{"formula": "Ag", "xc": "HSE06", "DOS within ~0.2 eV of EF [states/eV per atom]": 0.238, "Fermi-surface average of vF [10⁵ m/s]": 16.08}
{"formula": "Au2AgCu2Sn2", "sg": "C2/m, No. 12", "case": "fixed Au2AgCu2Ga2 cell", "xc": "PBEsol", "DOS within ~0.2 eV of EF [states/eV per atom]": 0.253}
{"formula": "NiCoSn8", "sg": "C222, No. 21", "case": "fixed NiAuSn8 cell", "xc": "PBEsol", "DOS within ~0.2 eV of EF [states/eV per atom]": 0.516}
{"formula": "Cu4Zn3", "sg": "Immm", "case": "at 5 GPa", "xc": "r²SCAN+rVV10", "DOS within ~0.2 eV of EF [states/eV per atom]": 0.250}
{"formula": "TiNb2CrN4", "sg": "R3m, No. 160", "xc": "LDA", "DOS within ~0.2 eV of EF [states/eV per atom]": 0.478, "spin polarization around the Fermi energy [%]": 4.94, "maximum local spin moment [μB]": 1.979}
{"formula": "In5N3As2", "sg": "R3m, No. 160", "xc": "PBEsol", "remark": "doubtful", "DOS within ~0.2 eV of EF [states/eV per atom]": 0.138}
{"formula": "Ba3Mg3In2Ga", "sg": "P-62m, No. 189", "case": "+3% biaxial strain parallel to (11-20)", "xc": "TM", "DOS within ~0.2 eV of EF [states/eV per atom]": 0.945}
{"formula": "MnCoGe", "sg": "P6_3/mmc, No. 194", "experiment": "ordered moment = 2.4 μB (hexagonal Ni2In-type, for Mn, NMR)", "xc": "HSE06", "DOS within ~0.2 eV of EF [states/eV per atom]": 0.224, "spin polarization around the Fermi energy [%]": -4.87, "maximum local spin moment [μB]": 3.680}